Benchmark for Ba2CdAs2 (Cmc21)

### Volume
| source | value | notes |
|---|---|---|
| PBE0 | 32.77 Å³/atom | calculated |
| OFR2 | 31.66 Å³/atom | calculated |
| HSE06 | 32.8 Å³/atom | calculated |
| LDA | 30.69 Å³/atom | calculated |
| MACE-MPA-0 (machine-learned potential) | 33.47 Å³/atom | calculated |
| PBE | 33.26 Å³/atom | calculated |
| PET-MAD-S 1.6 (machine-learned potential) | 32.79 Å³/atom | calculated |
| optB86b-vdW | 32.07 Å³/atom | calculated |
| HSEsol | 31.62 Å³/atom | calculated |
| r2SCAN+rVV10 | 32.25 Å³/atom | calculated |
| PBEsol | 31.43 Å³/atom | calculated |
| PET-OMat-S+D3(BJ) (machine-learned potential) | 32.23 Å³/atom | calculated |
| HSE06+D3 | 30.79 Å³/atom | calculated |
| r²SCAN | 32.88 Å³/atom | calculated |
| experiment | 32.18 Å³/atom | 150 K, diffraction |